Calculated properties

GW (G0W0@LDA) predicts that Be1 Li1 P1 [P4/nmm, #129] has a calculated smallest direct gap of 2.475 eV.

CHGNet 0.3.0 (machine-learned potential) gives Ni3 Sb1 [Pm-3m, #221] a volume of 12.9 Å³ per atom. When Ni3 Sb1 (Pmmn) is measured, the volume is 13.02 Å³/atom (diffraction).

MACE-MPA-0 (machine-learned potential) predicts that Pb2 Se3 Zn1 [P3m1, #156] has a volume of 33.5 Å³ per atom.

PBEsol gives Al1 As3 Ga1 In1 [P3m1, #156] a shear modulus (Hill average) of 34.97 GPa, a Young's modulus (Hill average) of 88.86 GPa, an elastic constant C11 of 116.0 GPa, an elastic constant C12 of 40.15 GPa and an elastic constant C13 of 34.79 GPa.

PET-OMat-S (machine-learned potential) predicts that Fe1 Mn1 O6 Sr2 [Fm-3m, #225] has a volume of 11.9 Å³ per atom.

HSE06 gives SiSn [F-43m] a calculated band gap of 1.12 eV.

r2SCAN predicts that Al1 Fe1 Mn1 O4 [Pnma, #62] has a calculated gap between filled and empty bands at the mesh's k-points, which can be wider than the band gap (0 if under 0.1 eV) of 0.61 eV.

PBE predicts that Na4CdTl3 [P-4m2] (remark: doubtful) has a density of states within about 0.2 eV of the Fermi level of 0.284 states/eV per atom.